## Cd$_6$TeS$_5$ (Cm, monoclinic)
rVV10 results
calculated min. direct gap: 0.321 eV

## Si (C2/m, monoclinic), uniaxially strained by -1% along [100]
HLE17 results
calculated min. direct gap: 1.334 eV
observed: unstrained Si (phase not stated): smallest direct gap 3.4 eV (4.2 K, at the Γ point)

## Ga6Se5S (P3m1)
evGW@r2SCAN results
calculated min. direct gap: 2.443 eV

## Ga$_3$P$_2$Sb (Imm2, orthorhombic)
GAM results
calculated min. direct gap: 1.044 eV
observed: Ga3P2Sb (alloy, F-43m): band gap 1.65 eV (film)

## Bi$_2$O$_2$Se (I4/mmm, tetragonal)
r2SCAN results
calculated min. direct gap: 1.770 eV

## antifluorite Li$_2$Te, -1.5% equibiaxial strain in (001)
LC-ωPBE results
calculated min. direct gap: 8.705 eV
strain-induced change in total energy: 2.173 meV per atom
average in-plane stress (tensile positive): -0.954 GPa

## C40 CrSi$_2$, uniaxially strained by -3.6% along [0001]
HSE06 results
calculated min. direct gap: 1.385 eV
observed: unstrained CrSi2 (P6222): smallest direct gap 0.67 eV (optical absorption)

## ordered Si$_{0.25}$Ge$_{0.75}$O$_2$ (P$\bar{4}$, tetragonal), -1.2% equibiaxial strain in (001)
EV93 results
calculated min. direct gap: 4.682 eV

## AlBN$_2$ (P$\bar{4}$m2, tetragonal)
DD-RSH-CAM results
calculated min. direct gap: 5.244 eV

## HfTiN$_2$O (I4mm, tetragonal), +1.6% equibiaxial strain in (110)
HSE06 results
calculated min. direct gap: 2.411 eV

## NaAlAsH (P6$_3$mc, hexagonal), uniaxially strained by +1% along [11$\bar{2}$0]
DD-PBE0 results
calculated min. direct gap: 3.456 eV

## MgLiVO$_4$ (Cmcm, orthorhombic)
HSE06 results
calculated min. direct gap: 5.388 eV
observed: band gap 3.43 eV (powder, UV-Vis diffuse reflectance)